Task: estimate the r2SCAN meta-GGA result for Ti2W4Ni3B6 (Immm, no. 71).
Answer: bulk modulus K 306 GPa

Task: estimate the r2SCAN+U result for LiFeF4 (Cm, no. 8).
Answer: formation energy -2.72 eV per atom

Q: What does DFT (PBE) give for Na3TaS4 (P-421c)?
A: The mean atomic volume is 23.8 Å^3/atom.

Task: estimate the r2SCAN+U result for Ca2MoO4 (C2/m, no. 12).
Answer: maximum atomic magnetic moment μ_max 1.13 μB, saturation magnetization 0.00 T and energetic preference for ferromagnetism over the lowest-lying alternative ordering -1 meV per magnetic atom

Q: What does r2SCAN meta-GGA give for Gd3(BO3)S3 (P-1, no. 2)?
A: The mean atomic volume is 16.9 Å^3/atom.
Experimentally, it has a volume of 16.86 Å³/atom (293 K, diffraction).

Q: What does HSE06 hybrid DFT give for Cs6AlSb3 (P21/m)?
A: The theoretical energy gap is 1.25 eV.

Q: What does DFT (PBE) give for L21 DyAg2In?
A: The mean atomic volume is 21.4 Å^3/atom.
In the lab, it shows a volume of 20.27 Å³/atom (diffraction).

Q: What does r2SCAN meta-GGA give for NaScSnS4 (Pmma)?
A: The net magnetic moment μ is 0.00 μB per atom.

Task: estimate the r2SCAN+rVV10 result for CsPSO6 (P21/m, no. 11).
Answer: rigidity modulus 26 GPa and tensile modulus 65 GPa

Task: estimate the HSE06 hybrid DFT result for Sr2CuAuAs2 (Pmm2, no. 25).
Answer: theoretical energy gap 0.00 eV

Q: What does r2SCAN+rVV10 give for PbMgF6 (R-3, no. 148)?
A: The formation energy is -2.79 eV per atom.

Task: estimate the r2SCAN meta-GGA result for K2TiBr6 (Fm-3m, no. 225).
Answer: mean atomic volume 31.5 Å^3/atom

Task: estimate the r2SCAN meta-GGA result for Y2HfPt3 (Immm, no. 71).
Answer: density ρ 12.59 g/cm³, energy of cohesion 6.57 eV per atom and density of states at the Fermi level 0.513 per eV per atom

Task: estimate the r2SCAN meta-GGA result for NaPt4As2 (Cmmm, no. 65).
Answer: mean atomic volume 19.0 Å^3/atom

Task: estimate the r2SCAN+rVV10 result for Cr5As3 (Pnma, no. 62) (remark: the magnetic order is undecided).
Answer: maximum atomic magnetic moment μ_max 3.37 μB, saturation magnetization 0.34 T, magnitude of the spin polarisation P at the Fermi energy 35 % and energetic preference for ferromagnetism over the lowest-lying alternative ordering -203 meV per magnetic atom

Task: estimate the r2SCAN meta-GGA result for TlAuTe (P4/nmm).
Answer: formation energy -0.11 eV per atom

Task: estimate the r2SCAN+rVV10 result for RaSnCl6 (R-3m, no. 166).
Answer: mean atomic volume 27.6 Å^3/atom

Task: estimate the DFT (PBE) result for La2Ir5B4 (Fmmm, no. 69).
Answer: rigidity modulus 110.6 GPa and tensile modulus 281 GPa

Task: estimate the r2SCANh result for Cr2VMoO8 (Cm, no. 8).
Answer: theoretical minimum direct energy gap 1.42 eV and density ρ 5.10 g/cm³

Task: estimate the r2SCAN meta-GGA result for Pt2CuAl (P4/mmm).
Answer: rigidity modulus 92 GPa and tensile modulus 242 GPa

Task: estimate the r2SCAN meta-GGA result for BiCuF6 (P-31c, no. 163).
Answer: maximum atomic magnetic moment μ_max 1.18 μB, saturation magnetization 0.00 T and energetic preference for ferromagnetism over the lowest-lying alternative ordering -35 meV per magnetic atom

Q: What does r2SCAN meta-GGA give for CsLuZnTe3 (Cmcm, no. 63)?
A: The mean atomic volume is 36.0 Å^3/atom.

Q: What does r2SCAN meta-GGA give for Na2FeO3 (Cmcm)?
A: The net magnetic moment μ is 0.00 μB per atom.

Task: estimate the r2SCAN+U result for Mn2HF3 (P-421m, no. 113).
Answer: rigidity modulus 28 GPa and tensile modulus 76 GPa